Calculated properties

Pb₅CdS₅Se (#156), uniaxially strained by +1% along [0001]
functional: PBEsol
average volume per atom: 25.1 Å³/atom

theta-Al2O3 (C2/m), -1.5% uniaxial strain along [010]
functional: r2SCAN
average volume per atom: 9.3 Å³/atom
measured: unstrained Al2O3 (C2/m): volume 9.37 Å³/atom (diffraction)

Cu₂Pb₃Se₂Te₃ (#160)
functional: SevenNet-l3i5 (machine-learned potential)
average volume per atom: 26.9 Å³/atom

SrCaLa₂Pd₄As₄ (#12)
functional: PBEsol
average volume per atom: 21.8 Å³/atom

Cu2HgZrSe2Te2 (Fmm2), +2% biaxial strain in the (100) plane
functional: MS0
average volume per atom: 27.3 Å³/atom

Ag₂HgGeTe₄ (#82), (001) plane strained biaxially by -0.75%
functional: r2SCAN+D3(BJ)+SOC
average volume per atom: 31.5 Å³/atom

K₂AlH₅ (#123)
functional: PBEsol
average volume per atom: 15.0 Å³/atom

BeLiVO4 (I-4)
functional: optB88-vdW
average volume per atom: 11.1 Å³/atom